Computed values

CsYHgSe3 (Cmcm) | r2SCAN meta-GGA | lattice constant a 4.271 Å | lattice constant b 16.156 Å | lattice constant c 11.129 Å [measured: a = 4.223, b = 15.839, c = 10.997 Å (153 K, diffraction, on the paper's own axes)]
Ba5(BO3)3F (#62) | HSE06 hybrid DFT | volume 16.3 Å³ per atom [measured: volume 16.12 Å³/atom (293 K, diffraction)]